DFT results

- Sm3Ru2Ge4 [C2/m]: r2SCAN volume 20.6 Å³ per atom; vs lab value: volume = 20.09 Å³/atom (diffraction)
- Ca3CrZr4(AsO4)8 [#121]: B3LYP volume 12.4 Å³ per atom
- CoTe [#194]: r²SCAN+rVV10 volume 18.3 Å³ per atom
- La3Co [#62]: PBEsol volume 27.5 Å³ per atom
- Sc15RuW16N48 [P1]: r2SCAN volume 11.6 Å³ per atom
- HfSe2S [#11]: r²SCAN+rVV10 volume 22.3 Å³ per atom
- NaGaSiO4 [#33]: r2SCAN volume 13.3 Å³ per atom
- Sc3Se [#62]: r2SCAN volume 21.8 Å³ per atom
- Li2Ba2CeO5 [#12]: HSE06 volume 15.0 Å³ per atom
- LiBO2 [I-42d]: HSE06 volume 7.1 Å³ per atom; vs lab value: LiBO2 (P21/c): volume = 9.26 Å³/atom (diffraction)
- ZrVP [Pnma]: r2SCAN volume 15.3 Å³ per atom; vs lab value: volume = 15.39 Å³/atom (diffraction)
- Mg4Ga8TiSn3N16 [#119]: r²SCANh volume 12.3 Å³ per atom
- Ba24PoTe15O72 [#156]: r2SCAN volume 15.4 Å³ per atom
- La2Zn7Al [P-4m2]: r2SCAN volume 19.5 Å³ per atom
- TbO(OH) [#11]: rev-vdW-DF2 volume 11.2 Å³ per atom
- Zr4BN2 [#91]: r2SCAN volume 14.9 Å³ per atom
- SrY7Mo8F48 [#148]: r2SCAN volume 18.2 Å³ per atom
- Al2CS [I-42d]: HSEsol volume 15.0 Å³ per atom
- Gd2GeB2O8 [Pbcn]: r2SCAN volume 10.7 Å³ per atom; vs lab value: volume = 10.67 Å³/atom (293 K, diffraction)
- ZrPdCu [#107]: r²SCAN+rVV10 volume 16.1 Å³ per atom
- Ag2HgSnTe4 [#121]: HSE06 volume 34.0 Å³ per atom
- Sc2Au2Sn [#127]: r2SCAN volume 20.4 Å³ per atom
- ScZnGa2 [#123]: r2SCAN volume 16.5 Å³ per atom
- Ba3BiN [P63/mmc]: r²SCANh volume 34.3 Å³ per atom